First-principles data

1. Ba2TaN3 (space group C2/c): r2SCAN+rVV10 bulk modulus 70 GPa
2. triclinic Cu16InAl15Se24S8 (space group P1, #1), gap: own, wavelength: 589, thickness: 500: r2SCAN with independent particles and B3LYP's gap spread of the onset of absorption between polarisations 0.19 eV, absorption coefficient at 589 nm 0.00 per μm, limiting solar efficiency of a film 500 nm thick 10.5 %, electronic permittivity by independent particles 5.83
3. monoclinic Zn3Se2S (space group Cc, #9), (33-1)-oriented surface: r2SCAN surface energy 0.5 J/m2
4. defect chalcopyrite CdIn2Te4 (space group I-4, #82): r2SCAN bulk modulus 25 GPa
5. hexagonal ZnMoN2 (space group P6_3mc, #186): r2SCAN+rVV10 formation energy -0.5 eV/atom
6. rock-salt BaTe (space group Fm-3m, #225): r2SCAN magnetic moment 0.0 μB/atom
7. Sm8Pd7CuSb16 (space group I-4m2), no spin: r2SCAN density 8.51 g/cm³, states at Fermi level 0.556 per eV per atom
8. monoclinic HgZn2Te3 (space group Cc, #9), (010)-oriented surface: r2SCAN+rVV10 adsorption energy of whole H2S in the try's functional -0.68 eV
9. M-YTaO4 (space group C2/c, #15): HSE06 formation energy -3.4 eV/atom [experimental value: formation enthalpy -2067 kJ/mol (powder, 298 K, oxide melt solution calorimetry)]
10. monoclinic ZrTe3 (space group P2_1/m, #11): r2SCAN+D4 elongation of the equilibrium shape 2.04, flatness of the equilibrium shape 1.75, share of the equilibrium shape on its main form of face 45 %, mean surface energy of the equilibrium shape 0.27 J/m², formation energy of a 5 nm particle -0.753 eV per atom, sphericity of the equilibrium shape 0.77
11. monoclinic CuAlP2S6 (space group P2_1, #4): r2SCAN+rVV10 volume 20 Å³/atom
12. orthorhombic YNiGe2 (space group Cmcm, #63): r2SCAN elongation of the equilibrium shape 1.21, flatness of the equilibrium shape 1.05, share of the equilibrium shape on its main form of face 50 %, mean surface energy of the equilibrium shape 1.14 J/m², formation energy of a 5 nm particle -0.586 eV per atom, sphericity of the equilibrium shape 0.94
13. hexagonal MnSn (space group P6/mmm, #191): r2SCAN shear modulus 48 GPa, Young's modulus 115 GPa
14. MnW12Mo11O48 (space group Cmmm): r2SCAN+U (remark: the magnetic order is undecided) magnetic moment 0.5 μB/atom
15. PbTcO3 (space group Fd-3m): r2SCAN largest atomic moment 1.46 μB, magnetisation 0.42 T, size of the spin polarisation at Fermi level 96 %, lead of parallel spins over the best other order 10 meV per magnetic atom
16. tetragonal Cu4HfTe4 (space group I-42m, #121): r2SCAN+rVV10 density 7.19 g/cm³, energy above competing phases 54 meV/atom, cohesive energy 4.02 eV/atom
17. orthorhombic K2Pd3Se4 (space group Fddd, #70): r2SCAN density 5.09 g/cm³, energy above competing phases -46 meV/atom, cohesive energy 3.49 eV/atom
18. In3AlO6 (space group R-3): HSE06 computed least direct gap 3.54 eV, computed band gap with spin-orbit coupling 3.40 eV
19. KSr3Sn11ReO16 (space group P1): r2SCAN computed least direct gap 1.44 eV
20. rhombohedral Hf5Ga2C3 (space group R-3m, #166), no spin: r2SCAN formation energy -0.9 eV/atom
21. tetragonal VFe4Co (space group P4/mmm, #123), (116)-oriented surface: r2SCAN work function 4.1 eV
22. monoclinic Pb2O3 (space group P2_1/c, #14): HSE06 computed band gap 2.0 eV
23. tetragonal CaPd4Ge2 (space group P4_2/mnm, #136), (221)-oriented surface: r2SCAN surface energy 1.2 J/m2
24. chalcopyrite LiInSe2 (space group I-42d, #122): r2SCAN+rVV10 density 4.49 g/cm³, energy above competing phases -55 meV/atom, cohesive energy 3.44 eV/atom [experimental value: LiInSe2 (orthorhombic, Pna21): density 4.47 g/cm³]
25. triclinic Ge2Te3 (space group P-1, #2), neutral missing Ge atom, Ge-rich: r2SCAN+rVV10 formation energy 1.1 eV
26. orthorhombic Hf3V2Ga6 (space group Pmmn, #59), (011)-oriented surface: r2SCAN surface energy 1.8 J/m2
27. triclinic Ag16Hg7TiSi8O32 (space group P1, #1): HSE06 computed least direct gap 1.63 eV
28. tetragonal AuZn4 (space group I4/m, #87): r2SCAN magnetic moment 0.0 μB/atom
29. monoclinic ordered RhSn0.5Ge0.5 (space group P2_1/c, #14): r2SCAN volume 17 Å³/atom
30. cubic Nb3Sb2Te5 (space group I-43m, #217), (100)-oriented surface: r2SCAN surface energy 1.1 J/m2
31. hexagonal HoMgIn (space group P-62m, #189): r2SCAN mean energy of a set of vacancies 1.76 eV
32. Pr3GaO6 (space group Cmc21): r2SCAN shear modulus 54 GPa, Young's modulus 142 GPa